Calculated properties

[HSE06 hybrid DFT] K2CdSiTe4 (space group I-42m): lattice constant a = 8.669 Å, lattice constant c = 7.242 Å, density = 4.448 g/cm³, mean distance to the nearest neighbour = 2.844 Å, shortest distance from Cd to its first shell of neighbours = 2.872 Å, longest distance from Cd to its first shell of neighbours = 2.872 Å
[DFT (PBEsol)] Nb8Mo (space group I4/mmm): bulk modulus = 191 GPa
[optB88-vdW] SiGe5O12 (space group Cm), under an applied pressure of 1.5 GPa: calculated smallest direct gap = 3.537 eV
[DFT (PBEsol)] CaF2 (space group P6_3/mmc), under an applied pressure of 4 GPa: volume = 11 Å³/atom; vs lab value: CaF2 (Fm-3m) at ambient pressure: volume = 13.59 Å³/atom (diffraction)
[HISS] Cd8SeTe7 (space group Pmm2), in the unit cell of Hg8SeTe7: calculated band gap = 1.8 eV
[PET-OMat-S (machine-learned potential)] SiGe (space group P-4m2): shear modulus (Hill average) = 52.72 GPa, Young's modulus (Hill average) = 127.0 GPa, elastic constant C11 = 151.8 GPa, elastic constant C12 = 18.97 GPa, elastic constant C13 = 44.93 GPa, elastic constant C33 = 122.5 GPa
[r2SCAN meta-GGA] RbInBiH (space group P3m1): shear modulus (Hill average) = 12.97 GPa, Young's modulus (Hill average) = 32.14 GPa, elastic constant C11 = 54.08 GPa, elastic constant C12 = 17.22 GPa, elastic constant C13 = 10.48 GPa
[r2SCAN0] In3GaAl4SbAs7 (space group Pm), +2.4% biaxial strain in the (100) plane: calculated smallest direct gap = 1.619 eV
[HSE06+D3(BJ)] InSb3S2Se2Te2 (space group Cm): calculated band gap = 0.4 eV
[r2SCAN meta-GGA] SiCoGe (space group Pnma), -2% uniaxial strain along [010]: longest distance from Co to its first shell of neighbours = 2.573 Å, mean transverse strain = 0.734 %
[HSE06 hybrid DFT] stannite-type CuMn2InSe4 (space group I-42m): formation energy = -0.8 eV/atom
[DFT-LDA] SrCaFeH6 (space group F-43m): mean electron effective mass = 1.00 m_e